Simulation summary

Compound & Symmetry & System & Functional & Result & observed \\
\hline
Si3C & C2/m & -0.75% biaxial strain in the (001) plane & GGA-PBEsol & a 12.64 Å; lattice parameter b 3.307 Å; c-axis length 6.124 Å; density 2.757 g/cm3; mean nearest-neighbor separation 1.955 Å; minimum first-shell distance around Si 1.967 Å & - \\
dolomite-type SrMgC$_2$O$_6$ & - & -1% equibiaxial strain in (0001) & r²SCAN & a 4.863 Å; c-axis length 16.66 Å; density 3.387 g/cm3; mean nearest-neighbor separation 1.487 Å; minimum first-shell distance around Sr 2.541 Å; maximum distance from Sr to its first-shell neighbors 2.541 Å & - \\
monoclinic BaMgSe$_2$ & Cm & - & r²SCAN & a 7.249 Å; lattice parameter b 4.186 Å; c-axis length 7.665 Å; density 4.809 g/cm3; mean nearest-neighbor separation 2.926 Å; mean Se–neighbor distance (3 nearest neighbors) 2.836 Å & - \\
YZn2Ga2 & I4/mmm & at 1.5 GPa & r²SCAN & a 4.070 Å; c-axis length 10.64 Å; density 6.763 g/cm3; mean nearest-neighbor separation 2.569 Å; minimum first-shell distance around Ga 2.520 Å; maximum distance from Ga to its first-shell neighbors 2.520 Å & - \\
tetragonal Mg$_4$IrCu & I422 & under an applied pressure of 2.5 GPa & r²SCAN & a 6.265 Å; c-axis length 5.320 Å; density 5.613 g/cm3; mean nearest-neighbor separation 2.665 Å; minimum first-shell distance around Mg 2.668 Å; maximum distance from Mg to its first-shell neighbors 3.448 Å & - \\
orthorhombic HfNiCuAl & Imm2 & - & r²SCAN & a 4.314 Å; lattice parameter b 4.311 Å; c-axis length 6.094 Å; density 9.603 g/cm3; mean nearest-neighbor separation 2.639 Å; mean Ni–neighbor distance (8 nearest neighbors) 2.640 Å & - \\
orthorhombic KLiCu$_2$Br$_4$ & I222 & - & HSE & a 6.823 Å; lattice parameter b 8.044 Å; c-axis length 8.581 Å; density 3.475 g/cm3; mean nearest-neighbor separation 2.472 Å; minimum first-shell distance around Cu 2.283 Å & - \\
Cu3Au-type VPt$_3$ & - & - & r²SCAN & a 3.899 Å; density 17.83 g/cm3; mean nearest-neighbor separation 2.757 Å; mean Pt–neighbor distance (12 nearest neighbors) 2.757 Å & a = 3.879 Å (diffraction) \\
stannite Cu$_2$HgSiTe$_4$ & - & - & r²SCAN & a 6.152 Å; c-axis length 11.84 Å; density 6.417 g/cm3; mean nearest-neighbor separation 2.596 Å & a = 6.092, c = 11.831 Å (stannite, 300 K), density 6.551 g/cm³ (stannite, 300 K, X-ray) \\
tetragonal Cd$_4$SnS$_5$ & I4/mmm & - & r²SCAN & a 3.918 Å; c-axis length 27.47 Å; density 5.740 g/cm3; mean nearest-neighbor separation 2.707 Å; minimum first-shell distance around S 2.690 Å; maximum distance from S to its first-shell neighbors 2.835 Å & - \\
AuAgCl6 & P312 & - & r²SCAN & a 6.125 Å; c-axis length 5.840 Å; density 4.529 g/cm3; mean nearest-neighbor separation 2.409 Å; minimum first-shell distance around Cl 2.379 Å; maximum distance from Cl to its first-shell neighbors 2.623 Å & - \\
monoclinic Ga$_2$Se$_2$S & Cm & - & r²SCAN+D3(BJ) & a 19.21 Å; lattice parameter b 3.752 Å; c-axis length 6.153 Å; density 4.934 g/cm3; mean nearest-neighbor separation 2.377 Å; lattice angle β of the conventional cell 90.66 deg & - \\
Al2PSb & Pmc21 & - & r²SCAN & a 4.099 Å; lattice parameter b 7.117 Å; c-axis length 6.754 Å; density 3.484 g/cm3; mean nearest-neighbor separation 2.452 Å; minimum first-shell distance around Al 2.379 Å & - \\
monoclinic SrPdO$_3$ & C2/m & - & r²SCAN & a 9.674 Å; lattice parameter b 5.434 Å; c-axis length 5.335 Å; density 5.920 g/cm3; mean nearest-neighbor separation 2.108 Å; lattice angle β of the conventional cell 104.4 deg & - \\
W3S5Te & Cm & - & rVV10 & a 5.661 Å; lattice parameter b 9.801 Å; c-axis length 6.771 Å; density 7.706 g/cm3; mean nearest-neighbor separation 2.475 Å; lattice angle β of the conventional cell 105.6 deg & - \\
rhombohedral VRuCoSi$_3$ & R3m & +2% equibiaxial strain in (0001) & r²SCAN & a 3.903 Å & - \\
1T-hafnium diselenide & P$\bar{3}$m1 & uniaxial strain ∥ [0001]: -2% & r²SCAN+D3(BJ) & a 3.750 Å; c-axis length 6.074 Å; density 7.553 g/cm3; mean nearest-neighbor separation 2.661 Å; minimum first-shell distance around Se 2.661 Å; maximum distance from Se to its first-shell neighbors 2.661 Å & unstrained HfSe2 (CdI2 type, P-3m1): a = 3.748 Å; unstrained HfSe2 (P-3m1): density 7.46 g/cm³ \\
VO & P4/nmm & - & r²SCAN & a 2.840 Å; density 6.285 g/cm3; mean nearest-neighbor separation 2.063 Å & VO (rock-salt, Fm-3m): density 5.758 g/cm³ (287 K) \\
monoclinic SbTe$_5$ & P2/m & - & r²SCAN & a 5.846 Å; lattice parameter b 4.279 Å; c-axis length 8.038 Å; density 6.294 g/cm3; mean nearest-neighbor separation 2.978 Å; lattice angle β of the conventional cell 94.54 deg & - \\
triclinic CsYIn$_2$I$_4$Br$_2$ & P1 & uniaxial strain ∥ [001]: -1% & GGA-PBEsol & a 8.216 Å; lattice parameter b 8.283 Å; c-axis length 8.567 Å; density 4.207 g/cm3; mean nearest-neighbor separation 3.034 Å; minimum first-shell distance around In 3.215 Å & - \\
orthorhombic tridymite (silica) & C222$_1$ & under an applied pressure of 1.5 GPa & HSE & a 4.865 Å; lattice parameter b 8.769 Å; c-axis length 8.113 Å; density 2.306 g/cm3; mean nearest-neighbor separation 1.603 Å; minimum first-shell distance around O 1.598 Å & SiO2 (C2221): a = 5.034, b = 8.755, c = 8.212 Å (diffraction, on the paper's own axes); SiO2 (α-tridymite, C2221) at ambient pressure: density 2.26 g/cm³ (natural mineral) \\
Ba2WO5 & Pnma & +1.2% uniaxial strain along [100] & r²SCAN & a 7.511 Å; lattice parameter b 5.728 Å; c-axis length 11.49 Å; density 7.237 g/cm3; mean nearest-neighbor separation 2.095 Å; minimum first-shell distance around W 1.833 Å & Ba2WO5 (Pnma): a = 7.383, b = 5.714, c = 11.47 Å (single crystal, single-crystal X-ray diffraction, on the paper's own axes) \\
monoclinic TaPtSe$_3$Te & Cm & -2.4% equibiaxial strain in (100) & r²SCAN+D3(BJ) & a 14.24 Å; lattice parameter b 3.552 Å; c-axis length 6.006 Å; density 8.914 g/cm3; mean nearest-neighbor separation 2.537 Å; minimum first-shell distance around Ta 2.452 Å & - \\
monoclinic BaZnIn & C2/m & - & r²SCAN & a 11.62 Å; lattice parameter b 5.055 Å; c-axis length 8.272 Å; density 5.991 g/cm3; mean nearest-neighbor separation 3.040 Å; mean Ba–neighbor distance (16 nearest neighbors) 3.758 Å & - \\
tetragonal Nb$_2$IrPd & P4/mmm & - & r²SCAN & a 2.829 Å; c-axis length 7.999 Å; density 12.57 g/cm3; mean nearest-neighbor separation 2.790 Å & - \\
monoclinic CdZn$_2$SeTe$_2$ & P2 & - & HSE & a 4.177 Å; lattice parameter b 9.756 Å; c-axis length 4.319 Å; density 6.156 g/cm3; mean nearest-neighbor separation 2.636 Å; lattice angle β of the conventional cell 117.8 deg & - \\
hexagonal Ni$_2$Co$_3$Pd & P$\bar{6}$m2 & -1.5% equibiaxial strain in (11$\bar{2}$0) & r²SCAN & a 2.529 Å; c-axis length 12.10 Å; density 9.773 g/cm3; mean nearest-neighbor separation 2.446 Å; minimum first-shell distance around Co 2.429 Å; maximum distance from Co to its first-shell neighbors 2.623 Å & - \\
double perovskite cesium sodium yttrium chloride & - & - & r²SCAN & a 10.73 Å; density 3.171 g/cm3; mean nearest-neighbor separation 2.872 Å & a = 10.74 Å (diffraction) \\
monoclinic GeSi$_3$C$_3$Sn & Cm & - & r²SCAN & a 6.789 Å; lattice parameter b 6.870 Å; c-axis length 5.768 Å; density 4.671 g/cm3; mean nearest-neighbor separation 1.999 Å; lattice angle β of the conventional cell 124.5 deg & - \\
TiFeCoAl & F-43m & - & r²SCAN & a 5.761 Å; density 6.588 g/cm3; mean nearest-neighbor separation 2.495 Å & a = 5.851 Å (powder, room-temperature XRD refinement) \\
AsP & P-3m1 & at 4 GPa & r²SCAN+D3(BJ) & a 3.378 Å; c-axis length 7.967 Å; density 4.468 g/cm3; mean nearest-neighbor separation 2.347 Å; minimum first-shell distance around P 2.347 Å; maximum distance from P to its first-shell neighbors 2.347 Å & - \\
L12 TaRh$_3$ & Pm$\bar{3}$m & - & r²SCAN & a 3.864 Å; density 14.10 g/cm3; mean nearest-neighbor separation 2.732 Å & a = 3.86 Å (L1_2) \\